Zn4Se2TeS (I-42m); r2SCAN meta-GGA; bulk modulus B0: 64 GPa
YbSi(001) (Cmcm), t_film = 9.6 Å; r2SCAN meta-GGA; surface energy: 0.97 J/m^2
cubic GaSb; DFT-LDA; mean atomic volume: 27.8 Å³ per atom
ScRu (R-3m), neutral Ru vacancy, under +2% of biaxial strain in the (111) plane, 32-atom cell, Sc-rich; DFT-LDA (remark: doubtful: it includes the strain energy of another functional's geometry); E_f: 0.35 eV
Zn2AsBr(11-20) (R3m), t_film = 4.1 Å; PBE+D3; CBM depth below vacuum: 3.24 eV
TaRuN(100) (P4/nmm), t_film = 7.6 Å; DFT (PBEsol); computed band gap: 0.00 eV
Bi3SbSeTe5(010) (Cm), t_film = 8.6 Å; HSE06+D3(BJ); computed lowest direct band-gap energy E_dir: 1.587 eV
PtAuSnGe7 (P1); PET-OMat-S (machine-learned potential); Voigt–Reuss–Hill shear modulus: 23.02 GPa; VRH-averaged elastic modulus E: 61.99 GPa; frequency of the highest optical mode at Γ in the computed cell: 181.7 1/cm; enthalpy of mixing ΔH_mix from the C222 end members PtAuSn8 and PtAuGe8: 12.46 meV/atom
In4NPAs2 (P1), germanium replacing nitrogen, substitution level 1/4; DFT (PBE); substitution energy E_sub: -0.50 eV
hexagonal La2O3 (P-3m1); TPSS (remark: doubtful: it includes the strain energy of another functional's geometry); enthalpy of formation: -3.46 eV per atom [measured: formation enthalpy = -1792 kJ/mol, or -3.714 eV/atom (powder, 298.15 K, assessed combustion and solution calorimetry)]
InAlPSb (P3m1), neutral phosphorus-site vacancy, 36-atom supercell; DFT (PBEsol) (remark: doubtful); net spin magnetization integrated over the cell: 0.207 μ_B; largest local magnetic moment (spin contribution): 0.015 μ_B
Sc3In2N5(100) (C2/m), t_film = 13.8 Å; DFT (PBEsol); E_vac − EF: 5.12 eV
TaW2Si6 (C2/m), hafnium replacing tantalum, substitution level 1/5; r2SCAN meta-GGA; a: 8.564 Å; b lattice parameter: 3.225 Å; unit cell dimension c: 9.743 Å; ⟨d⟩ from the doped site to its 10 NNs: 2.692 Å; atomic volume change ΔΩ/Ω0: 0.663 %
ZrTiWSi6 (P2), neutral silicon-site vacancy (next to 9 Si, 1 Ti, 1 W and 3 Zr), 36-atom supercell; r2SCAN meta-GGA; average DOS within approximately ±0.4 eV of the Fermi level: 0.340 states/eV per atom
Ta2O5 (Pmmn), (010) surface, 6.5 Å film; DFT (PBE); ionization potential: 5.32 eV
beta-GaS, free-standing 2D crystal, 1 monolayer; PET-OMAD-S+D3(BJ) (machine-learned potential); energy of cleavage: 0.44 J/m^2
Au(001) (I4/mmm), t_film = 5.7 Å; DFT (PBE) (remark: doubtful: it includes the strain energy of another functional's geometry); surface energy: 0.97 J/m^2 [measured: Au (Fm-3m): mean surface energy = 1.4 J/m² (solid-vapor)]
GeGaSbTe4 (R3m), free-standing 2D crystal, 1 monolayer; DFT-LDA (remark: doubtful); average DOS within approximately ±0.2 eV of the Fermi level: 0.650 states/eV per atom
KNbO3 (Pm), neutral O vacancy (6-fold site), 30-atom cell; DFT (PBE); mean outward relaxation of the nearest neighbours around the defect: 0.516 Å; maximum atomic displacement in the host lattice: 0.516 Å
NbVMo2S8 (P-6m2); rVV10; average DOS within approximately ±0.4 eV of the Fermi level: 0.321 states/eV per atom; degree of spin polarisation around EF: -16.51 %; largest local magnetic moment (spin contribution): 0.732 μ_B
Al5N2P2As(11-20) (R3m), t_film = 5.4 Å; RPBE; computed lowest direct band-gap energy E_dir: 0.555 eV
WMo3Te8 (Imm2), neutral tungsten-on-molybdenum antisite (site 2 of 2), 24-atom supercell; DFT (PBE); computed largest gap near EF: 0.890 eV; computed E_gap (HOMO-LUMO): 0.890 eV
MoSTe (P63mc), tungsten replacing molybdenum, substitution level 1/8; PBE+D3(BJ); a: 3.314 Å; unit cell dimension c: 12.75 Å; ⟨d⟩ from the doped site to its 6 NNs: 2.564 Å; atomic volume change ΔΩ/Ω0: 0.116 %
Ge4Si(100) (C2/m), 11.5 Å thick hydrogen-passivated film; DFT (PBEsol); computed lowest direct band-gap energy E_dir: 1.072 eV [measured: Si0.2Ge0.8 (hexagonal (lonsdaleite, 2H) random alloy, P63/mmc): band gap = 0.57 eV (nanostructure, 4 K, photoluminescence)]